Computed values

[DFT (r2SCAN)] AgAlGeSe4 (I-4): ion-clamped dielectric constant = 6.45, lowest zone-centre optical mode frequency = 46 cm⁻¹, maximum phonon frequency ω_max at Γ (with NAC) = 371 cm⁻¹
[r2SCAN+D4] GaTeBr (Pnnm): ⁷⁹Br NQR frequency = 147.3 MHz
[a learned potential, harmonic, on a structure that the potential relaxed and DFT didn't] Pd2AgH2 (P3m1): frequency of the softest zone-centre optic mode with a machine-learning interatomic potential (negative when imaginary) = 57 cm⁻¹, ω_max(Γ) (MLIP, no LO-TO splitting) = 1121 cm⁻¹, lowest phonon frequency at cell-doubling wavevectors from a machine-learning potential (negative if imaginary) = 30 cm⁻¹, most negative phonon frequency (MLIP, 0 if no imaginary modes) = 0 cm⁻¹, MLIP maximum phonon frequency = 1277 cm⁻¹, average vibrational frequency calculated with a machine-learned force field = 473 cm⁻¹
[GW (G0W0 from r2SCAN)] Ca5Ti2As6 (Pbam), start: r²SCAN: calculated VBM–CBM gap = 1.63 eV
[DFT (r2SCAN)] Zr6ReBi2 (P-62m) (remark: the magnetic order is undecided): largest atomic magnetic moment = 0.09 Bohr magnetons, magnetisation μ0M = 0.03 T, absolute value of the spin polarization at EF = 12 %, energy of the lowest non-ferromagnetic order relative to the ferromagnetic state = 2 meV per magnetic atom
[DFT (r2SCAN)] NaSeO2F (Cc): V/N = 15.1 A^3/atom
[anisotropic Eliashberg theory in PBEsol] Li3Al2 (R-3m): superconducting critical temperature Tc (anisotropic Migdal–Eliashberg) = 0.0 K
[GW (G0W0 from r2SCAN)] Y3Cl7 (P3m1), start: r²SCAN: calculated VBM–CBM gap = 2.47 eV
[r2SCAN+rVV10] In3SCl (R3c): magnetic moment = 0.00 μB per atom
[DFT (r2SCAN)] La2Pt2In (P4/mbm): transport spin polarization (negative if minority spins dominate) = 0.0 %, minimum plasma frequency over all directions = 3.60 eV, highest Drude plasma frequency along any direction = 4.07 eV, resistivity–MFP product = 17.2 10⁻¹⁶ Ω m², resistivity–mean free path product along the most favorable axis = 16.2 10⁻¹⁶ Ω m², worst-axis ρλ product = 17.8 10⁻¹⁶ Ω m²
[hybrid DFT (HSE06)] SrIn2P2 (P63/mmc): calculated lowest direct bandgap = 0.94 eV
[DFT (r2SCAN)] In3GaN4 (I-42m): mass density = 6.76 g/cc, signed distance to the hull of all other phases (positive above) = 33 meV per atom, E_coh = 3.85 eV/atom
[r2SCAN+rVV10] rutile VO2 (P42/mnm): V/N = 9.7 A^3/atom [experiment: volume = 9.77 Å³/atom (diffraction)]
[r2SCAN+rVV10] Cs3Pt2AuGe2 (Cmcm): calculated VBM–CBM gap = 0.00 eV
[DFT (r2SCAN)] silver tantalate (AgTaO3) (Cc): calculated VBM–CBM gap = 2.38 eV
[DFT (r2SCAN)] K2TeOF4 (C2/c): mass density = 3.49 g/cc, E_coh = 3.75 eV/atom